Computed values

With GAM, we obtain for H₂V₂O₅ [C2/m] a calculated E_g of 0.00 eV. As measured, H2V2O5 (C2/m) has an optical gap of 1.2 eV (nanostructure, absorption onset from reflectance).
Calculations on an atomically thin sheet of beta-InSe [P6₃/mmc] (1 ML) with rev-vdW-DF2 yield an electron affinity (EA) of 4.69 eV. In the lab, InSe (layered, R3m) shows an electron affinity of 4.45 eV (few layers).
Calculations on neutral V_Ca (next to 12 Al, 3 Ca and 1 Y) in Ca₃YAl₈ [P3m1] (36-atom cell, μ_i = μ_i(pure element)) with DFT (PBEsol) yield an E_form of 2.03 eV.
With HSE06 hybrid DFT, we obtain for a slab cut parallel to the (10-10) plane of Co₂Ni₂Cu (thickness ≈ 8 Å, indices referred to the ordered cell, Ir substituted for the outermost Ni) a N(E) within ~0.2 eV of E_F of 0.268 states/eV per atom, a spin polarization near the Fermi level of -10.39 % and a maximum local spin moment of 2.221 Bohr magnetons.
Calculations on Fe₃Co₃Ni [I4mm] with r2SCAN meta-GGA yield a total magnetic moment per atom of 2.06 μB/atom.
With HSE06 hybrid DFT, we obtain for a (010) film of TiRu3Al2 (about 13 Å thick ({110} on the underlying cubic axes)) a N(E) within ~0.2 eV of E_F of 0.460 states/eV per atom.
Calculations on Co₄PdNi [P-6m2] with r2SCAN meta-GGA yield a N(E) within ~0.4 eV of E_F of 0.688 states/eV per atom, a spin polarization near the Fermi level of -58.02 % and a maximum local spin moment of 1.991 Bohr magnetons.
With rVV10, we obtain for neutral Teᵢ in ZrPtSe₂Te₂ [P-3m1] (calculated in a cell of 24 atoms) a N(E) within ~0.4 eV of E_F of 0.434 states/eV per atom.
Calculations on a (001)-oriented Cd₃O₂Cl₂ surface [P2₁/c] (8.9 Å thick) with r2SCAN meta-GGA yield a surface energy σ of 0.64 J/m².
With HSE06 hybrid DFT, we obtain for Ga_Zn (6-fold site) in Nb₆Zn₇ [R-3m] (site fraction 1/28) a substitution energy E_sub of -0.71 eV.
Calculations on BaSr₃SnS₅ [Cm] with r2SCAN meta-GGA yield a volume of 28.3 Å³/atom.
Calculations on LaNi₂SnP [P4/nmm] with HSEsol yield a N(E) within ~0.2 eV of E_F of 0.453 states/eV per atom.
With GAM, we obtain for neutral V_Sc in Sc₃MnAl₃Si₂ [P31m] (calculated in a cell of 27 atoms) (remark: not the ground state; doubtful) a net spin magnetisation per cell of 8.361 Bohr magnetons.
Calculations on a (10-10)-oriented In₂Au₂Sn surface [P-3m1] (11.9 Å thick) with r2SCAN+SOC yield a N(E) within ~0.2 eV of E_F of 0.436 states/eV per atom.
Calculations on Ga_Al in LiCd₂AlSe₄ [I-4] (site fraction 1/5) with DD-r2SCANH yield a calculated max. energy gap near E_F of 3.122 eV and a calculated energy separation between the highest filled and lowest empty states of 3.122 eV.
Calculations on neutral V_Ba (site 2 of 2) in Ba₃HfTi₂O₉ [P-3m1] (calculated in a cell of 30 atoms) with DFT-LDA (remark: doubtful: the moment doesn't fit the electron count, so bands are partly filled on this k-mesh) yield a net spin magnetisation per cell of 0.845 Bohr magnetons and a maximum local spin moment of 0.103 Bohr magnetons.